How well do first-principles methods describe LiH9C5O2 (P21/c)?

Volume
- calculated, r²SCAN+rVV10: 8.42 Å³/atom
- experiment: 8.75 Å³/atom (100 K, diffraction)